Computed values

[DFT-r2SCAN] NaAgBaCrV2O8 (space group P3m1): average volume per atom = 13.5 Å³ per atom
[DFT-PBEsol] YWO4 (space group Cmmm): average volume per atom = 12.9 Å³ per atom
[SevenNet-0 (machine-learned potential)] ErNiO2 (space group R-3m) (remark: not the ground state; doubtful: it relaxed to a cell whose proportions differ from the given one's by over 8%): average volume per atom = 14.9 Å³ per atom
[DFT-HSE06] LuAg2 (space group P6/mmm): average volume per atom = 21.5 Å³ per atom
[DFT-PBEsol] Nb6FeBi2 (space group P-62m): average volume per atom = 18.5 Å³ per atom
[DFT-PBEsol] In2Ga2N3As (space group P3m1), -1.6% uniaxial strain along [0001]: average volume per atom = 15.9 Å³ per atom
[r2SCAN+rVV10] SnSe (space group P21/m), -3% uniaxial strain along [100]: average volume per atom = 26.5 Å³ per atom; vs expt.: unstrained SnSe (Fm-3m): volume = 27.27 Å³/atom (diffraction)
[DFT-HSE06] Rb2ZnGeSe4 (space group P4_2/mcm): average volume per atom = 27.6 Å³ per atom
[SOGGA11] wurtzite ZnSe, +3% uniaxial strain parallel to [11-20]: average volume per atom = 24.4 Å³ per atom; vs expt.: unstrained ZnSe (P63mc): volume = 22.39 Å³/atom (diffraction)
[DFT-r2SCAN] V5B6 (space group Cmmm), -1.2% biaxial strain in the (001) plane: average volume per atom = 8.5 Å³ per atom
[SevenNet-0 (machine-learned potential)] MnGa4 (space group Im-3m) (remark: not the ground state): average volume per atom = 17.6 Å³ per atom
[r2SCAN+SOC] TaMo (space group C2/m): average volume per atom = 16.7 Å³ per atom